First-principles data

At the a Pourbaix diagram (r2SCAN, with tabulated energies of ions and oxides) level, rutile WO2 (P42/mnm) shows a largest driving force to decompose in water at pH 2 from 0.9 to 1.5 V of 1.06 eV per atom.